| formula | space group | system | theory | remark | result | experimental value |
|---|---|---|---|---|---|---|
| orthorhombic MgMn3SeTe3 | Amm2, orthorhombic | - | HSE06 | not the ground state | E_form -0.86 eV/atom | - |
| cubic iron | Fm-3m, cubic | +1.2% shear strain between [001] and [110] | PBEsol+SOC | - | calculated E_g 0.00 eV | unstrained Fe (Im-3m): band gap = 0 eV (a metal, no gap) |
| Hf3Fe2Ni | I4/mmm | - | PBEsol | - | calculated E_g 0.00 eV | - |
| Xe | P63/mmc | at 1.5 GPa | r²SCAN+D3(BJ) | - | harmonic average of the effective mass of holes over crystal directions 1.145 mₑ | - |